DFT results

- ZrScLa2N4 (Imma): r2SCAN meta-GGA ρ_calc 6.63 g/cc, energy relative to competing phases 99 meV/atom, cohesive energy Ec 6.31 eV atom⁻¹, N(EF) 0.18 per eV per atom
- Al6Co8Y9Lu (Pm), (103) face: r2SCAN meta-GGA surface energy σ 1.2 J m-2
- Zr8Ge8Sb2AsTe5 (P1): r2SCAN meta-GGA ρ_calc 7.30 g/cc, energy relative to competing phases 49 meV/atom, cohesive energy Ec 4.78 eV atom⁻¹, N(EF) 0.28 per eV per atom
- Sr2BN2Br (R-3m): HSE06 hybrid DFT computed lowest direct bandgap 4.02 eV
- Mg3CuYS5 (Cmcm): r2SCAN meta-GGA net magnetization 0.0 Bohr magnetons per atom
- Pt5NiCo3 (Imm2): r2SCAN meta-GGA ρ_calc 16.45 g/cc, energy relative to competing phases 15 meV/atom, cohesive energy Ec 5.38 eV atom⁻¹, N(EF) 0.68 per eV per atom
- ReCa9O9 (P4/mmm): r2SCAN meta-GGA ρ_calc 4.38 g/cc, energy relative to competing phases 71 meV/atom, cohesive energy Ec 5.71 eV atom⁻¹, N(EF) 0.04 per eV per atom
- Al2Si2O7 (C2/c): r2SCAN meta-GGA average volume per atom 11 Å³ per atom
- BiLa2TlO7 (Imma): HSE06 hybrid DFT computed lowest direct bandgap 1.71 eV, bandgap calculated with spin–orbit coupling (SOC) 1.72 eV
- GdKO2 (R-3m): an estimate of Ce³⁺'s light (PBEsol ΔSCF and a learned potential's force constants, scaled to measurement) est. Ce(III) 5d-to-4f transition energy in emission 2.27 eV
- GaCo4Ti3 (R-3m): r2SCAN meta-GGA G 103 GPa, elastic modulus 257 GPa
- K23TlC12N24 (Cm): r2SCAN meta-GGA bulk modulus B0 34 GPa
- KTP-type KSnO5As: r2SCAN meta-GGA ρ_calc 4.18 g/cc, energy relative to competing phases -14 meV/atom, cohesive energy Ec 4.43 eV atom⁻¹
- TiBaN2 (R3): HSE06 hybrid DFT computed lowest direct bandgap 1.80 eV
- Sc4C3 (I-43d): r2SCAN+rVV10 net magnetization 0.0 Bohr magnetons per atom
- Ti9Si5Te2 (P42/mcm): r2SCAN meta-GGA net magnetization 0.0 Bohr magnetons per atom
- HfSc4Pb2O12 (P1): r2SCAN meta-GGA ΔHf -2.9 eV atom⁻¹
- InCa4O (Cmcm), (130) face: r2SCAN+rVV10 WF 3.1 eV
- Ga4BaK2Si8Te24 (P422): r2SCAN+rVV10 bulk modulus B0 15 GPa
- Mg15CaGe16AsN31 (P1): r2SCAN meta-GGA G 86 GPa, elastic modulus 216 GPa
- GeTe2 (P63mc): r2SCAN+D4 G 4 GPa, elastic modulus 10 GPa
- GaCo5Sb2 (P63mc): r2SCAN meta-GGA bulk modulus B0 131 GPa
- KFeO2 (C2/c): r2SCAN+U average volume per atom 18 Å³ per atom; vs experimental value: KFeO2 (Pbca): volume = 15.55 Å³/atom (diffraction)
- CsCu2PaSe4 (P2/m): r2SCAN meta-GGA ΔHf -1.1 eV atom⁻¹